Relaxed structures from a DFT study of cubic BN (F-43m) with C on 3.12% of the N sites (2.7×10²¹ cm⁻³); periodic array of neutral dopants, at the undoped r2SCAN lattice

They can include metastable forms, forms that only their symmetry keeps from distorting, and reference structures, such as a clean host or a free molecule. Many lattices were held, and may come from another functional.

A doped cell (32 B, 1 C and 31 N atoms), relaxed in r2SCAN on the undoped crystal's lattice:
64
Lattice="7.2194 0 0 0 7.2194 0 0 0 7.2194" pbc="T T T"
B 3.607 -0.001 -0.001
B 7.216 0.003 0.003
B 1.804 1.802 -0.001
B 5.413 1.807 0
B 0.001 3.612 -0.001
B 3.612 3.608 0
B 1.808 5.411 0.003
B 5.417 5.415 -0.001
N 0.903 0.914 0.914
N 4.513 0.904 0.904
N 2.709 2.708 0.904
N 6.315 2.707 0.904
N 0.901 4.501 0.914
N 4.511 4.511 0.904
N 2.718 6.318 0.914
N 6.306 6.316 0.914
B 1.804 -0.001 1.802
B 5.413 0 1.807
B 0 1.807 1.807
B 3.609 1.804 1.804
B 1.805 3.608 1.807
B 5.415 3.61 1.804
B 0.001 5.415 1.802
B 3.612 5.415 1.807
N 2.709 0.904 2.708
N 6.315 0.904 2.707
N 0.902 2.707 2.707
N 4.512 2.707 2.707
N 2.709 4.511 2.707
N 6.315 4.511 2.708
N 0.902 6.317 2.707
N 4.512 6.317 2.707
B 0.001 -0.001 3.612
B 3.612 0 3.608
B 1.805 1.807 3.608
B 5.415 1.804 3.61
B 0 3.608 3.608
B 3.609 3.61 3.61
B 1.804 5.415 3.612
B 5.413 5.415 3.608
N 0.901 0.914 4.501
N 4.511 0.904 4.511
N 2.709 2.707 4.511
N 6.315 2.708 4.511
N 0.903 4.501 4.501
N 4.513 4.511 4.511
N 2.718 6.316 4.501
N 6.306 6.318 4.501
B 1.808 0.003 5.411
B 5.417 -0.001 5.415
B 0.001 1.802 5.415
B 3.612 1.807 5.415
B 1.804 3.612 5.415
B 5.413 3.608 5.415
B 3.607 5.415 5.415
B 7.216 5.411 5.411
N 2.718 0.914 6.318
N 6.306 0.914 6.316
N 0.902 2.707 6.317
N 4.512 2.707 6.317
N 2.718 4.501 6.316
N 6.306 4.501 6.318
C 0.902 6.317 6.317
N 4.512 6.317 6.317

A doped cell (32 B, 1 C and 31 N atoms, net moment 1 μB), relaxed in r2SCAN on the undoped crystal's lattice:
64
Lattice="7.2194 0 0 0 7.2194 0 0 0 7.2194" pbc="T T T"
B 0 0 0.03
B 1.804 1.801 -0.001
B 5.414 1.806 0.004
B 3.617 3.602 0.006
B 1.849 5.37 0.044
B 5.419 5.415 -0.001
N 0.901 0.916 0.919
N 4.512 0.903 0.905
N 2.707 2.71 0.903
N 6.316 2.708 0.905
N 0.898 4.515 0.899
N 4.509 4.512 0.903
N 2.704 6.321 0.899
N 6.303 6.318 0.919
B 1.8 0.005 1.809
B 0.002 1.807 1.809
B 3.611 1.802 1.807
B 1.811 3.602 1.812
B 5.417 3.608 1.807
B 3.617 5.408 1.812
B 7.214 5.42 1.809
B 5.412 7.217 1.809
N 2.709 0.903 2.707
N 6.315 0.904 2.709
N 0.902 2.709 2.705
N 4.512 2.707 2.707
N 2.707 4.512 2.704
N 6.316 4.51 2.707
N 0.903 6.317 2.71
N 4.51 6.317 2.705
B 0 0 3.613
B 1.809 1.806 3.609
B 5.416 1.803 3.611
B 0.002 3.605 3.608
B 3.611 3.608 3.612
B 1.804 5.415 3.614
B 5.414 5.411 3.609
B 3.614 7.217 3.608
N 0.9 0.913 4.501
N 4.513 0.904 4.511
N 2.709 2.708 4.511
N 6.315 2.706 4.511
N 0.901 4.495 4.498
N 4.512 4.51 4.511
N 2.724 6.318 4.498
N 6.306 6.32 4.501
B 1.835 0 5.415
B 5.418 0 5.415
B 0 1.801 5.415
B 3.614 1.807 5.417
B 1.8 3.605 5.41
B 5.412 3.605 5.417
B 0 5.384 5.415
B 3.614 5.42 5.41
N 2.724 0.916 6.315
N 6.306 0.913 6.314
N 0.903 2.705 6.317
N 4.51 2.709 6.316
N 2.704 4.515 6.313
N 6.303 4.495 6.315
N 4.514 6.317 6.317
C 0.857 6.363 6.271
B 3.614 0.005 7.214
B 7.214 3.605 7.214
